NbHSe₂ (P6₃/mmc, hexagonal) was studied in vdW-DF-cx, where its volume equals 16.6 Å³/atom.
Within r2SCAN+U, NiFeVO₅ (C2/c, monoclinic) is found to have a largest altermagnetic splitting of 0.35 eV, a mean altermagnetic splitting of 0.076 eV and a lead of the best altermagnetic order over the best other of 22.3 meV per magnetic atom.
Within r2SCAN+D3, ScSb₃F₁₂ (Cm, monoclinic) is found to have a formation energy of -2.87 eV/atom.
ThAuIn (P63mc) was studied in DFT-PBE, where its density equals 11.77 g/cm³, its energy above competing phases equals -36 meV/atom, its cohesive energy equals 4.47 eV/atom and its states at Fermi level equals 0.26 per eV per atom.
Eu₄H₃Cl₅ (P4̄2m, tetragonal) was studied in DFT-PBE, where its calculated least direct gap equals 0.57 eV.
Within r2SCAN+U, Fe3(OH)F5 (P1) is found to have a magnetic moment of 0.80 μB/atom.
I₆BrCl (P1, triclinic) was studied in DFT-HSE06, where its calculated band gap equals 1.93 eV.
KAu₂Al₂ (I4/mmm, tetragonal) (no spin) was studied in DFT-r2SCAN, where its bulk modulus equals 52 GPa.
BaNd₂FeO₅ (I4/mcm, tetragonal) was studied in r2SCAN+U (remark: 4f moments left out), where its magnetic moment equals 0.00 μB/atom.
Within DFT-r2SCAN, hexagonal MnNiGe is found to have a largest atomic moment of 3.73 μB, a magnetisation of 0.00 T, a size of the spin polarisation at Fermi level of 0.0 % and a lead of parallel spins over the best other order of -17.5 meV per magnetic atom.
LaPd₂Al₃ (Cmcm, orthorhombic) was studied in DFT-r2SCAN, where its magnetic moment equals 0.00 μB/atom.
Within DFT-r2SCAN, Ba2AuInO4 (P4/mmm) is found to have a calculated band gap of 2.06 eV.
CsTiBr₃ (Pm3̄m, cubic) was studied in r2SCAN+rVV10, where its volume equals 30.9 Å³/atom. When CsTiBr3 (P63/mmc) is measured, the volume is 32.27 Å³/atom (diffraction).
RhSbO₄ (Cmmm, orthorhombic) was studied in DFT-HSE06, where its calculated least direct gap equals 1.03 eV.
Na2Ba2La4O9 (R-3m) was studied in DFT-r2SCAN, where its density equals 5.81 g/cm³, its energy above competing phases equals 45 meV/atom and its cohesive energy equals 5.85 eV/atom.
Within DFT-r2SCAN, Ba₅In₄Te₄S₇ (Imm2, orthorhombic) is found to have a density of 4.83 g/cm³, an energy above competing phases of -5 meV/atom and a cohesive energy of 4.04 eV/atom.
LiBiO₂ (Iba2, orthorhombic) was studied in r2SCAN+rVV10, where its volume equals 14.5 Å³/atom. In experiments on LiBiO2 (Ibam), the volume is 14.51 Å³/atom (diffraction).
Within DFT-r2SCAN, Co2PdInSe4 (P-42m) is found to have a largest atomic moment of 2.18 μB, a magnetisation of 0.00 T, a size of the spin polarisation at Fermi level of 0.0 % and a lead of parallel spins over the best other order of -91 meV per magnetic atom.
ZrMoI₂Cl₅ (P2/c, monoclinic) was studied in r2SCAN+U, where its largest atomic moment equals 2.14 μB, its magnetisation equals 0.00 T and its lead of parallel spins over the best other order equals -126 meV per magnetic atom.
Within r2SCAN+U, Li₂FeScO₄ (Imma, orthorhombic) is found to have a lead of the lowest order, collinear or not, over parallel spins of 6 meV per magnetic atom.
Within DFT-PBE, NaSrPtAs (Pnma, orthorhombic) is found to have a density of 6.73 g/cm³, an energy above competing phases of 37 meV/atom, a cohesive energy of 3.57 eV/atom and a states at Fermi level of 0.15 per eV per atom.
Rb2HgSiS4 (I-42m) was studied in DFT-r2SCAN, where its electronic permittivity by r2SCAN equals 4.28.
LiBaMn₃N₃ (P4/nmm, tetragonal) was studied in r2SCAN+rVV10, where its formation energy equals -0.67 eV/atom.
Within spin-polarised G0W0 from HSE06 (with PBE+U's spin-orbit coupling added), O3-type sodium chromite (start: HSE06) is found to have a band gap by G0W0 from HSE06 with spin-orbit coupling of 5.68 eV, a splitting of the conduction edge between the spins by G0W0 from HSE06 with spin-orbit coupling of 0.00 eV and a margin from the conduction edge up to the lowest empty d level by G0W0 from HSE06 with spin-orbit coupling of 0.00 eV.
Within a test of r2SCAN's magnetic order (no splitting calculated), post-perovskite CaRhO₃ is found to have a mean altermagnetic splitting in HSE06 of 0.000 eV.
Lu2CuSe3Br (P3m1) was studied in DFT-HSE06, where its calculated band gap equals 1.29 eV.
Within DFT-r2SCAN, PaB₁₂ (Fm3̄m, cubic) is found to have a volume of 8.1 Å³/atom.
La₄Ag₆O₄Se₅ (I4/mmm, tetragonal) was studied in DFT-PBE, where its formation energy equals -1.68 eV/atom.
lithium zinc germanate (I4̄, tetragonal) was studied in DFT-HSE06, where its calculated least direct gap equals 5.01 eV, its density equals 4.13 g/cm³ and its energy above competing phases equals 17 meV/atom.
Li₇Ag₅Se₆ (P4̄m2, tetragonal) was studied in DFT-r2SCAN, where its density equals 5.05 g/cm³, its energy above competing phases equals 17 meV/atom and its cohesive energy equals 3.13 eV/atom.
TlTaKrCl₆ (F4̄3m, cubic) was studied in DFT-HSE06, where its calculated band gap equals 3.91 eV.
PdRu(SO₄)₃ (P1̄, triclinic) was studied in DFT-r2SCAN, where its magnetic moment equals 0.00 μB/atom.